vdW-DF-cx predicts that SrMgCdInSn in C2 has a calculated band gap of 0.0 eV.
DFT (LDA) predicts that PtNi5 in P-6m2 has a calculated band gap of 0.0 eV.
DFT (LDA) gives RbAgHfF6 in P312 (cell parameters taken from KAgHfF6) a calculated band gap of 3.0 eV.
hybrid DFT (HSE06) gives BaFBr in P4/nmm (cell parameters taken from SrFBr) a calculated band gap of 5.6 eV. Experiment gives unstrained BaFBr (P4/nmm) an optical gap of 7.6 eV (excitation spectrum threshold).
HISS+SOC gives GeSi6C7 in R3m a calculated band gap of 3.0 eV.
mBJ gives ordered Mg0.5Hg0.5Se in P-4m2 a calculated band gap of 1.6 eV.
DFT (LDA) gives černýite (copper cadmium tin sulfide) (uniaxially strained by +1.2% along [001]) a calculated band gap of 0.0 eV. In experiments on unstrained Cu2CdSnS4 (tetragonal, I-42m), the band gap is 1.4 eV.
hybrid DFT (HSE06) predicts that 4H-silicon carbide (at 5 gigapascals) has a calculated band gap of 3.2 eV. Experiment gives SiC (4H, P63mc) at ambient pressure a band gap of 3.26 eV (300 K).